DFT results

According to rev-vdW-DF2, SnS2 (R-3m, no. 166) (biaxially strained by +1.6% in the (0001) plane) has a calculated VBM–CBM gap of 0.7 eV. Measurements on SnS2 (P-3m1) find a band gap of 2.1 eV (n-type).
According to r2SCAN+rVV10, tetragonal scheelite BiVO4 (I41/a, no. 88) (biaxially strained by -1.5% in the (110) plane) has a calculated VBM–CBM gap of 2.3 eV.
According to r²SCAN, BaCu2SiS4 (I-42m, no. 121) (keeping the SrCu2SiS4 lattice) has a calculated VBM–CBM gap of 1.5 eV.
At the DSH level, GaAl2N3 (Cmc21, no. 36) (keeping the InAl2N3 lattice) shows a calculated VBM–CBM gap of 4.4 eV. In the lab, GaAl2N3 (alloy, P63mc) shows a band gap of 4.87 eV (film, optical transmittance and reflectance).
At the LDA level, NbMoNiAl (F-43m, no. 216) shows a calculated VBM–CBM gap of 0.0 eV.
According to HSEsol, MoTi3Si4 (Pmm2, no. 25) has a calculated VBM–CBM gap of 0.0 eV.
According to GGA-PBEsol, ordered In0.2Ga0.8P0.6As0.4 (Imm2, no. 44) (keeping the InAl4P3As2 lattice) has a calculated VBM–CBM gap of 0.8 eV.
At the TPSS level, Ti2MoAu (P4/mmm, no. 123) shows a calculated VBM–CBM gap of 0.0 eV.